DFT results

Calculations on the (10-10) surface of MgYAl (P63/mmc) (13.1 Å film) with DFT-r2SCAN yield an E$_{vac}$ − E$_F$ of 3.58 eV. With DFT-PBEsol, we obtain for vanadium substituting for Co in tetragonal Co$_2$B (I4/mcm, no. 140) (substituted fraction x = 1/16) a D(E) averaged from about 0.4 eV below to about 0.4 eV above E$_F$ of 1.018 states/eV per atom, a near-E$_F$ spin polarization of -37.42 %, a total magnetization of the cell of 11.54 Bohr magnetons and a maximum local spin moment of 1.276 Bohr magnetons. With r²SCAN+SOC, we obtain for a neutral Ti-on-Mo antisite (next to 8 Mo) in TiTa2Mo5 (I4/mmm) (32-atom cell) a D(E) averaged from about 0.4 eV below to about 0.4 eV above E$_F$ of 0.883 states/eV per atom. Calculations on a film with its surfaces parallel to the (010) planes of Ba$_3$In$_2$Bi$_4$ (approximately 7 Å thick, indexed in the ordered unit cell, with Ga on the outermost In sites) with DFT-r2SCAN yield a valence band maximum below the vacuum level of 3.32 eV. Calculations on the point defect Pb$_{Al}$ (site 3 of 3) in rhombohedral Ga$_4$Al$_3$P$_4$As$_3$ (R3m, no. 160) (substituted fraction x = 1/9) with r²SCAN+rVV10 (remark: doubtful: the k-mesh, or the interpolation on it, may be too coarse) yield a total magnetization of the cell of 0.250 Bohr magnetons and a maximum local spin moment of 0.031 Bohr magnetons. With r²SCAN+D3(BJ), we obtain for monoclinic Ta$_2$WTe$_3$S$_3$ (Cm, no. 8) a ΔH$_f$ of -0.69 eV atom⁻¹. With DFT-HSE06, we obtain for the point defect Sn$_{Ir}^{0}$ in tetragonal Sc$_3$Ir$_2$Sn (P4/mmm, no. 123) (24-site supercell) a D(E) averaged from about 0.4 eV below to about 0.4 eV above E$_F$ of 0.274 states/eV per atom. With r²SCAN+SOC, we obtain for the point defect Pt$_{Pd}$ (site 3 of 4) in triclinic Pd$_2$BiO$_4$ (P-1, no. 2) (substituted fraction x = 1/8) a D(E) averaged from about 0.4 eV below to about 0.4 eV above E$_F$ of 0.241 states/eV per atom. With DFT-HSE06, we obtain for the (11-20) surface of Sc4Au3In (R-3m) (7.2 Å film) a computed bandgap energy of 0.00 eV. Calculations on Y2MnGa3 (P63/mmc) with r²SCAN+rVV10 (remark: doubtful: it includes the strain energy of another functional's geometry) yield a ΔH$_f$ of -0.62 eV atom⁻¹. With r²SCAN+rVV10, we obtain for the (001) surface plane of orthorhombic ZrPd$_2$Cu (Pmmn, no. 59) (film thickness 9.7 Å) a surface energy σ of 2.20 J/m². With HISS+SOC, we obtain for the (110) surface plane of tetragonal Pb$_2$SSe (I4$_1$/amd, no. 141) (film thickness 6.4 Å) a computed bandgap energy of 0.00 eV. Experimentally, bulk PbS0.5Se0.5 (alloy, Fm-3m) has a band gap of 0.33 eV (300 K). With EAM (force field), we obtain for the (110) surface of Pt4Ag (I4/m) (13.3 Å film) a surface energy σ of 2.69 J/m². Calculations on the point defect Xe$_{i}^{0}$ in monoclinic Ba$_2$LaCu$_5$S$_6$ (C2/m, no. 12) (42-site supercell) with DFT-r2SCAN yield a computed largest E$_g$ near the Fermi energy of 0.927 eV and a computed occupied-unoccupied gap of 0.927 eV. Calculations on a neutral Ga-on-Ge antisite in GaGe2Sb (I-42d) (32-atom cell, from the pure elements) with SevenNet-0 (machine-learned potential) yield a defect formation energy of 0.06 eV. Calculations on the (001) surface plane of cubic NbGaF$_6$ (Fm-3m, no. 225) (film thickness 4.5 Å) with DFT (LDA) yield a computed lowest direct bandgap of 3.978 eV.